With DFT-LDA, we obtain for Ga3PAs2 (space group Cc) (+2.25% biaxial strain in the (010) plane, other dimensions held) a hole eff. mass (directional harmonic avg.) of 0.080 mₑ, an energy difference ΔE with respect to the unstrained lattice of 12.63 meV/atom and an avg. in-plane stress (+ = tension) of 4.020 GPa.

Calculations on HfTi3Si3Ge (space group No. 6) with PET-OMAD-S (machine-learned potential) yield an enthalpy of formation of -0.81 eV per atom.

With DFT-LDA, we obtain for Ag3Cu2NiPb2 (space group No. 38) (remark: doubtful: it includes the strain energy of another functional's geometry) an enthalpy of formation of 0.19 eV per atom.

With rev-vdW-DF2, we obtain for PtNF (space group P3m1) (at 2 GPa) a calculated smallest direct gap of 1.450 eV.

With r2SCAN meta-GGA, we obtain for Pb2SeTe (space group No. 6) (remark: doubtful) a hole eff. mass (directional harmonic avg.) of 0.142 mₑ.

Calculations on NiHI (space group P63/mmc) with SevenNet-0 (machine-learned potential) (remark: doubtful: it relaxed to a cell whose proportions differ from the given one's by over 8%; without LO-TO splitting) yield a highest-frequency Γ mode without LO–TO splitting of 2420 cm^-1.

Calculations on Pb3HfTi2S9 (space group No. 65) with r2SCAN meta-GGA (remark: doubtful: the gap is so narrow that the bands may be inverted) yield a hole eff. mass (directional harmonic avg.) of 0.713 mₑ.

Calculations on Sc8AlInN10 (space group No. 10) (+3% (001) biaxial strain) with DFT-LDA yield an a-axis lattice constant of 5.595 angstrom, a b lattice parameter of 3.229 angstrom, a unit cell dimension c of 12.62 angstrom, a calculated density of 4.721 g cm⁻³, a ⟨d_NN⟩ of 2.210 angstrom and a shortest In–neighbor distance in the first coordination shell of 2.276 angstrom.

Calculations on a free-standing 2D crystal of VMoO5 (in-plane uniaxial ε = -2%, ⊥ shortest lattice translation) with SevenNet-l3i5 (machine-learned potential) (remark: doubtful) yield an energy difference ΔE with respect to the unstrained lattice of -0.331 meV/atom and a uniaxial stress as force per unit width (positive for tension) of 0.067 N/m.

With DFT-LDA, we obtain for Pd5CuSn6 (space group No. 164) a DOS within ~0.4 eV of E_F of 0.400 states/eV per atom.

Calculations on Ca6SnPbO2 (space group No. 225) with SevenNet-0 (machine-learned potential) yield an enthalpy of formation of -1.62 eV per atom.

Calculations on SnPb2Si3Ge6 (space group No. 157) (-0.8% (0001) biaxial strain) with PET-OMat-S (machine-learned potential) yield an energy difference ΔE with respect to the unstrained lattice of 1.067 meV/atom and an avg. in-plane stress (+ = tension) of -0.821 GPa.

Calculations on Bi2RuAlO6 (space group R-3) with MACE-MPA-0 (machine-learned potential) yield a V/N of 12.1 A^3/atom.

With rev-vdW-DF2, we obtain for WNb2ReS8 (space group No. 25) a V/N of 18.4 A^3/atom.

Calculations on ZrNbGe2Si2 (space group No. 5) with MACE-MPA-0 (machine-learned potential) yield a V/N of 16.3 A^3/atom.

Calculations on SD-Li2PNO2 with r2SCAN meta-GGA (remark: doubtful) yield a hole eff. mass (directional harmonic avg.) of 4.920 mₑ.

Calculations on CSi13 (space group No. 146) with PET-OMAD-S (machine-learned potential) yield a bulk modulus of 98 GPa.

Calculations on a free-standing 2D crystal of GeI2 with DFT (PBE) yield an ionisation energy of 6.17 eV.

With DFT (PBE), we obtain for Pt2Ni2SiGe3 (space group No. 6) (+1.5% (001) biaxial strain) a V/N of 15.3 A^3/atom.

With MS2, we obtain for In2AlAs3 (space group No. 6) (uniaxial [100] strain of +2.4%) a calculated smallest direct gap of 0.531 eV.

Calculations on TaNb4C5 (space group No. 12) (uniaxial [010] strain of -3%) with PET-OMAD-S (machine-learned potential) yield an energy difference ΔE with respect to the unstrained lattice of 10.77 meV/atom and a uniaxial tensile stress (negative in compression) of -10.78 GPa.

Calculations on Ti (space group Fm-3m) with DFT (PBEsol) yield a V/N of 16.6 A^3/atom. When Ti (P63/mmc) is measured, the volume is 17.64 Å³/atom (diffraction).

Calculations on a free-standing 2D crystal of MoSe2 (biaxial in-plane strain ε = +0.5%) with GFN1-xTB (tight binding) (remark: without LO-TO splitting) yield a highest-frequency Γ mode without LO–TO splitting of 300 cm^-1.

With DFT (PBEsol), we obtain for full-Heusler FeCo2Si (remark: doubtful) a DOS within ~0.2 eV of E_F of 0.858 states/eV per atom and a spin polarization ratio near the Fermi energy of -56.21 %.